Simulation summary

B27 FeB by optB86b-vdW -> isotropic shear modulus 139 GPa, isotropic Young's modulus 361 GPa, isotropic Poisson's ratio 0.297, elastic constant C11 380 GPa, elastic constant C12 259 GPa, elastic constant C13 194 GPa [measured: Young's modulus 350 GPa, Poisson's ratio 0.15]
CoP (space group Pnma) by revTPSS -> isotropic shear modulus 123 GPa, isotropic Young's modulus 312 GPa, isotropic Poisson's ratio 0.266, elastic constant C11 391 GPa, elastic constant C12 161 GPa, elastic constant C13 130 GPa
Si by RPBE -> isotropic shear modulus 62.1 GPa, isotropic Young's modulus 150 GPa, isotropic Poisson's ratio 0.206, elastic constant C11 149 GPa, elastic constant C12 52.9 GPa, elastic constant C13 52.9 GPa [measured: shear modulus 66.6 GPa (isotropic aggregate from single-crystal elastic data), Young's modulus 163 GPa, Poisson's ratio 0.23 (polycrystal), C11 166 GPa (single crystal, 300 K), C12 64 GPa (single crystal, 300 K), C13 67.4 GPa (single crystal, sample axes, axes 1 and 2 not cube axes, laser ultrasonics group velocity)]
zincblende HgSe (space group No. 216) by revPBE -> isotropic shear modulus 13.9 GPa, isotropic Young's modulus 37.0 GPa, isotropic Poisson's ratio 0.336, elastic constant C11 47.5 GPa, elastic constant C12 32.5 GPa, elastic constant C13 32.5 GPa [measured: shear modulus 14.8 GPa (isotropic average of measured elastic constants), Poisson's ratio 0.361 (isotropic average of measured elastic constants), C11 69 GPa (0 K, 10 MHz ultrasonic pulse-echo), C12 46.4 GPa (ultrasonic)]
scheelite-type ZrGeO4 by r2SCAN+D4 -> isotropic shear modulus 99.6 GPa, isotropic Young's modulus 261 GPa, isotropic Poisson's ratio 0.312, elastic constant C11 426 GPa, elastic constant C12 182 GPa, elastic constant C13 142 GPa
alunite (KAl3(SO4)2(OH)6) by vdW-DF3-opt2 -> isotropic shear modulus 54.4 GPa, isotropic Young's modulus 129 GPa, isotropic Poisson's ratio 0.183, elastic constant C11 190 GPa, elastic constant C12 49.6 GPa, elastic constant C13 29.1 GPa
CsCl-type TlBr (space group No. 221) by AM05 -> isotropic shear modulus 8.98 GPa, isotropic Young's modulus 23.6 GPa, isotropic Poisson's ratio 0.317, elastic constant C11 38.2 GPa, elastic constant C12 13.3 GPa, elastic constant C13 13.3 GPa [measured: shear modulus 8.9 GPa, Young's modulus 24 GPa, Poisson's ratio 0.32, C11 37.6 GPa (cubic, single crystal, 298 K), C12 14.8 GPa (single crystal, 293 K, ultrasonic)]
B2 RuAl (space group No. 221) by r2SCAN+D4 -> isotropic shear modulus 119 GPa, isotropic Young's modulus 304 GPa, isotropic Poisson's ratio 0.277, elastic constant C11 355 GPa, elastic constant C12 163 GPa, elastic constant C13 163 GPa [measured: shear modulus 106 GPa (polycrystal, experimental column of Table 8), Young's modulus 271 GPa (polycrystal, experimental column of Table 8), Poisson's ratio 0.28 (polycrystal, experimental column of Table 8)]
ReB4 (space group No. 194) by vdW-DF3-opt2 -> isotropic shear modulus 222 GPa, isotropic Young's modulus 539 GPa, isotropic Poisson's ratio 0.215, elastic constant C11 574 GPa, elastic constant C12 130 GPa, elastic constant C13 124 GPa
antifluorite Mg2Ge (space group Fm-3m) by MS2 -> isotropic shear modulus 47.2 GPa, isotropic Young's modulus 110 GPa, isotropic Poisson's ratio 0.170, elastic constant C11 119 GPa, elastic constant C12 24.1 GPa, elastic constant C13 24.1 GPa [measured: shear modulus 46.8 GPa (Voigt average from measured stiffnesses), C11 117.9 GPa (sound velocities), C12 23 GPa]
NaCrSi2O6 (space group C2/c) by GGA-PBEsol -> isotropic shear modulus 71.9 GPa, isotropic Young's modulus 180 GPa, isotropic Poisson's ratio 0.256, elastic constant C11 218 GPa, elastic constant C12 91.6 GPa, elastic constant C13 60.0 GPa
thenardite-type Cd2SiO4 by r²SCAN -> isotropic shear modulus 45.3 GPa, elastic constant C11 197 GPa, elastic constant C12 70.3 GPa, elastic constant C33 285 GPa, elastic constant C66 42.2 GPa
titanite-type CaSi2O5 (space group No. 15) by revPBE+D3 -> isotropic shear modulus 63.3 GPa, isotropic Young's modulus 169 GPa, isotropic Poisson's ratio 0.332, elastic constant C11 259 GPa, elastic constant C12 83.5 GPa, elastic constant C13 87.4 GPa
delta-AlO(OH) (space group No. 31) by SCAN -> isotropic shear modulus 153 GPa, isotropic Young's modulus 358 GPa, isotropic Poisson's ratio 0.172, elastic constant C11 447 GPa, elastic constant C12 77.4 GPa, elastic constant C13 106 GPa [measured: shear modulus 145.2 GPa (single crystal, Brillouin scattering)]
perovskite KZnF3 (space group Pm-3m) by BEEF-vdW -> isotropic shear modulus 32.3 GPa, isotropic Young's modulus 83.2 GPa, isotropic Poisson's ratio 0.287, elastic constant C11 105 GPa, elastic constant C12 44.9 GPa, elastic constant C13 44.9 GPa [measured: shear modulus 39.2 GPa (cubic perovskite, 295 K, Hill average of measured single-crystal elastic constants, ultrasonic pulse), Poisson's ratio 0.289 (perovskite, 295 K, Hill average of measured single-crystal constants, ultrasonic pulse), C11 134.5 GPa, C12 52.7 GPa]
DyVO4 (space group I41/amd) by optB88-vdW -> isotropic shear modulus 51.6 GPa, isotropic Young's modulus 138 GPa, isotropic Poisson's ratio 0.335, elastic constant C11 256 GPa, elastic constant C12 49.6 GPa, elastic constant C13 85.9 GPa [measured: C11 242 GPa, C12 50 GPa]
ZnAl2O4 spinel by AM05 -> isotropic shear modulus 105 GPa, isotropic Young's modulus 267 GPa, isotropic Poisson's ratio 0.276, elastic constant C11 288 GPa, elastic constant C12 154 GPa, elastic constant C13 154 GPa [measured: shear modulus 95.1 GPa (gahnite, Voigt-Reuss-Hill average, Brillouin scattering), Young's modulus 242 GPa (spinel, ceramic, fully dense), C11 295 GPa (spinel, single crystal, 298 K, Brillouin scattering), C12 163 GPa (spinel, single crystal, 298 K, Brillouin scattering)]
monazite LaPO4 by r2SCAN0 -> isotropic shear modulus 57.0 GPa, isotropic Young's modulus 148 GPa, isotropic Poisson's ratio 0.297, elastic constant C11 265 GPa, elastic constant C12 75.8 GPa, elastic constant C13 72.8 GPa [measured: shear modulus 53 GPa (monazite), Young's modulus 133 GPa (monazite), Poisson's ratio 0.28 (monazite)]
B2 CsCl by revPBE+D3 -> isotropic shear modulus 8.19 GPa, isotropic Young's modulus 20.5 GPa, isotropic Poisson's ratio 0.251, elastic constant C11 31.3 GPa, elastic constant C12 5.0 GPa, elastic constant C13 5.0 GPa [measured: shear modulus 10 GPa (cubic, polycrystal, 293 K), Young's modulus 25 GPa (cubic, polycrystal, 293 K), Poisson's ratio 0.27 (cubic, polycrystal, 293 K), C11 36.44 GPa (single crystal, 298 K), C12 9.2 GPa (cesium chloride)]
Pb5Ge3O11 (space group No. 143) by LAK -> isotropic shear modulus 22.2 GPa, isotropic Young's modulus 55.9 GPa, isotropic Poisson's ratio 0.260, elastic constant C11 69.0 GPa, elastic constant C12 28.5 GPa, elastic constant C13 17.3 GPa [measured: shear modulus 23.82 GPa (trigonal, single crystal, 298 K, Hill average of single-crystal constants, adiabatic, ultrasonic pulse), Poisson's ratio 0.248 (trigonal, single crystal, 298 K, Hill average of single-crystal constants, adiabatic, resonance), C11 68 GPa (298 K, ultrasonic), C12 25.7 GPa (298 K, ultrasonic), C13 17.9 GPa (298 K, ultrasonic pulse superposition)]
titanite (CaTiSiO5) (space group No. 15) by r2SCANh -> isotropic shear modulus 77.9 GPa, isotropic Young's modulus 197 GPa, isotropic Poisson's ratio 0.265, elastic constant C11 213 GPa, elastic constant C12 82.5 GPa, elastic constant C13 67.3 GPa
Nb4AlC3 MAX phase by optB88-vdW -> isotropic shear modulus 144 GPa, isotropic Young's modulus 353 GPa, isotropic Poisson's ratio 0.227, elastic constant C11 419 GPa, elastic constant C12 124 GPa, elastic constant C13 131 GPa [measured: shear modulus 127 GPa (413 MAX phase), Young's modulus 306 GPa (413 MAX phase), Poisson's ratio 0.2 (413 MAX phase)]
C14 Laves phase TiCr2 by r2SCAN+rVV10 -> isotropic shear modulus 75.8 GPa, isotropic Young's modulus 204 GPa, isotropic Poisson's ratio 0.343, elastic constant C11 340 GPa, elastic constant C12 152 GPa, elastic constant C13 161 GPa
rocksalt EuTe by revPBE -> isotropic shear modulus 21.5 GPa, isotropic Young's modulus 51.9 GPa, isotropic Poisson's ratio 0.207, elastic constant C11 77.0 GPa, elastic constant C12 5.8 GPa, elastic constant C13 5.8 GPa [measured: C11 93.6 GPa (77.6 K), C12 6.7 GPa (single crystal, 77.6 K, ultrasonic velocities)]